Computed values

Task: estimate the GGA-PBEsol result for monoclinic ordered Pb2CdS1.5Se1.5 (space group C2/m, monoclinic).
Answer: theoretical band gap 0.25 eV

Q: What does GGA-PBEsol give for hexagonal KBeP (space group P-6m2, hexagonal)?
A: The bulk modulus K is 49 GPa.

Task: estimate the r²SCAN result for monoclinic MgSnP2O8 (space group C2/m, monoclinic) (-1.5% biaxial strain in (100), no Poisson relaxation).
Answer: mean nearest-neighbor separation 1.603 Å, d_min(Mg–first shell) 1.959 Å and maximum distance from Mg to its first-shell neighbors 2.159 Å

Q: What does r2SCAN+rVV10 give for α-CuGaO2?
A: The V/N is 10.8 Å³ per atom.
Measurements on CuGaO2 (R-3m) find a volume of 11.32 Å³/atom (diffraction).

Q: What does GGA-PBEsol give for trigonal Ti2W7 (space group P-3m1, trigonal)?
A: The C33 is 425.2 GPa, the C44 is 108.7 GPa, the Hill-averaged Poisson ratio is 0.333, the isotropic aggregate VP is 4.978 km s⁻¹, the vt (polycrystal) is 2.490 km s⁻¹ and the Debye temperature from elastic constants is 333.4 K.

Q: What does r²SCAN give for perovskite-type LaRh3B?
A: The V/N is 15.4 Å³ per atom.
Measurements on it find a volume of 15.42 Å³/atom (diffraction).

Q: What does GGA-PBEsol give for tetragonal RhPt4Al5 (space group P4/m, tetragonal)?
A: The enthalpy of formation is -0.96 eV atom⁻¹.

Q: What does AM05 give for cubic MgZnSi (space group F-43m, cubic)?
A: The enthalpy of formation is 0.03 eV atom⁻¹.